{"formula": "MgAg2SiS4", "sg": "Pmn21", "xc": "PET-OMAD-S (machine-learned potential)", "atomic volume [Å³ per atom]": 21.0}
{"formula": "MgTaIr2", "sg": "P4/mmm", "xc": "GGA-PBEsol", "E_form [eV/atom]": -0.51}
{"formula": "LuIr", "sg": "P63/mmc", "case": "+1.2% uniaxial strain along [0001]", "xc": "r²SCAN", "mean strain normal to the load axis [%]": -0.644}
{"formula": "ordered Pt4Sn0.5Ge0.5", "sg": "C2/m", "xc": "MACE-MPA-0 (machine-learned potential)", "remark": "without LO-TO splitting", "highest Γ-point phonon frequency [cm⁻¹]": 226}
{"formula": "half-Heusler TaIrGe", "case": "(110) plane strained biaxially by +2%, remaining dimensions unchanged", "xc": "GGA-PBEsol", "E_strained − E_unstrained [meV per atom]": 20.54, "average in-plane normal stress (+ tensile, − compressive) [GPa]": 8.886}
{"formula": "WAlO4", "sg": "C2/m", "case": "+1% biaxial strain in the (001) plane", "xc": "DD-r2SCANH", "computed band-gap energy [eV]": 2.83}
{"formula": "NbNO", "sg": "C2/m", "measured": "NbNO (P21/c): volume 10.65 Å³/atom (diffraction)", "xc": "r²SCAN", "atomic volume [Å³ per atom]": 13.5}
{"formula": "V3Al", "sg": "Cmmm", "xc": "GGA-PBEsol", "atomic volume [Å³ per atom]": 13.5}
{"formula": "VHfCN", "sg": "I41md", "xc": "SevenNet-l3i5 (machine-learned potential)", "atomic volume [Å³ per atom]": 10.7}
{"formula": "ordered Ga0.5Al0.5N", "sg": "P4/mmm", "case": "(100) plane strained biaxially by +2%, remaining dimensions unchanged", "xc": "PET-MAD-S 1.6 (machine-learned potential)", "E_strained − E_unstrained [meV per atom]": 14.27, "average in-plane normal stress (+ tensile, − compressive) [GPa]": 12.49}
{"formula": "YAg", "sg": "Pm-3m", "measured": "volume 23.52 Å³/atom (diffraction)", "xc": "DFT-LDA", "atomic volume [Å³ per atom]": 22.1}
{"formula": "ordered ZnSn0.5Ge0.5P0.5As1.5", "sg": "P1", "xc": "PBEsol+D3(BJ)", "electron effective mass m* [m_e]": 0.04}
{"formula": "IrPt3", "sg": "Pmmm", "xc": "OFR2", "computed band-gap energy [eV]": 0.00}
{"formula": "Rb2H2Te", "sg": "C2/c", "case": "+1.6% biaxial strain in the (100) plane", "xc": "r²SCAN", "computed smallest valence-to-conduction band gap at the same k-point [eV]": 3.572}
{"formula": "AuCd2InS4", "sg": "I-42m", "xc": "r²SCAN", "minimum optical phonon frequency ω_min at the Γ point (imaginary modes negative) [cm⁻¹]": -26.72}
{"formula": "NaAlPo2", "sg": "I4/mcm", "xc": "PET-MAD-S 1.6 (machine-learned potential)", "C44 [GPa]": 11.14, "Poisson's ratio (Hill)": 0.334}
{"formula": "Au2Sb", "sg": "Fm-3m", "xc": "OFR2", "E_form [eV/atom]": 0.10}
{"formula": "ordered Rb0.5Na0.5Ag2AuS2", "sg": "C2/m", "xc": "GGA-PBEsol", "electron effective mass m* [m_e]": 0.33}
{"formula": "ordered Si0.5Ge0.5", "sg": "Imm2", "case": "(001) biaxial strain, ε = -2.4%", "xc": "PET-OMat-S (machine-learned potential)", "minimum optical phonon frequency ω_min at the Γ point (imaginary modes negative) [cm⁻¹]": 94.25}
{"formula": "KSr2Ca3", "sg": "P4/mmm", "xc": "PBEsol+D3(BJ)", "computed band-gap energy [eV]": 0.00}
{"formula": "CsLi2TeBr", "sg": "I4mm", "xc": "HSE", "computed smallest valence-to-conduction band gap at the same k-point [eV]": 3.587}
{"formula": "ScIn3O6", "sg": "P-6m2", "xc": "SevenNet-l3i5 (machine-learned potential)", "arithmetic mean of the Voigt and Reuss shear moduli [GPa]": 51.56, "Hill-averaged Young's modulus [GPa]": 138.2, "C11 [GPa]": 227.2, "C12 [GPa]": 149.7, "C13 [GPa]": 86.24, "C33 [GPa]": 208.5}
{"formula": "PdNiSi", "sg": "P4/nmm", "xc": "DFT-LDA", "E_form [eV/atom]": -0.74}
{"formula": "ordered Mg0.875Hg0.125O", "sg": "Pmmm", "xc": "PET-MAD-S 1.6 (machine-learned potential)", "remark": "without LO-TO splitting", "highest Γ-point phonon frequency [cm⁻¹]": 655}